Calculations on AcLaTl2Te3Se (Pm) with SevenNet-l3i5 (machine-learned potential) yield a polycrystalline transverse sound velocity of 1.262 km s⁻¹ and a Debye temperature from elastic wave velocities of 123.8 K.

Calculations on a thin film exposing the (112̄0) face of Ag₅Al (roughly 9 Å in thickness, a {110} face of the cubic parent, outermost silver substituted with gold) with HISS yield a calculated energy band gap of 0.00 eV.

With PBEsol+SOC, we obtain for substitutional Bi on the Cd site (next to 3 S and 1 Se) in MgCd₃S₃Se (P1, no. 1) (1-in-12 replacement) (remark: doubtful: the moment doesn't fit the electron count, so bands are partly filled on this k-mesh) a total spin moment per cell of 0.718 Bohr magnetons, a largest local magnetic moment (spin contribution) of 0.223 Bohr magnetons and a largest magnitude of the atomic orbital moment μ_L of 0.007 Bohr magnetons.

With r2SCAN, we obtain for a neutral missing Se atom (site 1 of 9) in Ta₂Sn₃SSe₉ (P1, no. 1) (30-atom simulation cell, with respect to the elemental phases) (remark: doubtful: it includes the strain energy of another functional's geometry) a formation energy of 2.10 eV.

Calculations on an AgAuAl₂O₄(112̄0) slab (P6̄m2, no. 187) (slab thickness = 5.8 Å) with HSE12s yield a CBM depth below vacuum of 3.30 eV.

Calculations on a BaSrPd₂P₂(112̄0) slab (P3̄m1, no. 164) (slab thickness = 6.2 Å) with HSE06 (remark: doubtful: it includes the strain energy of another functional's geometry) yield a specific surface energy of 0.92 J/m2.

With HSE06, we obtain for a LaRuPdSi₂(100) slab (I4̄m2, no. 119) (slab thickness = 6.2 Å) a calculated energy band gap of 0.00 eV.

Calculations on substitutional S on the P site (site 3 of 4) in AlB₃P₄ (R3m, no. 160) (1-in-16 replacement) with PBEsol yield a DOS within ~0.4 eV of E_F of 0.149 states/eV per atom.

With PET-OMAD-S (machine-learned potential), we obtain for MgY2Cu2 (P4/mbm) a V/N of 20.8 Å3/atom. Measurements on MgY2Cu2 (P4/mbm) find a volume of 21.76 Å³/atom (diffraction).

With r2SCAN, we obtain for a neutral missing Sb atom in BaNi₂SnSb (P4/nmm, no. 129) (30-site supercell) a DOS within ~0.4 eV of E_F of 0.585 states/eV per atom.

With HSE06, we obtain for WCo₅Al₄ (P4/mmm, no. 123) a calculated energy band gap of 0.00 eV.

With r2SCAN, we obtain for a VNbO₄(001) slab (C2/m, no. 12) (slab thickness = 18.7 Å) an ionization potential (IP) of 4.33 eV.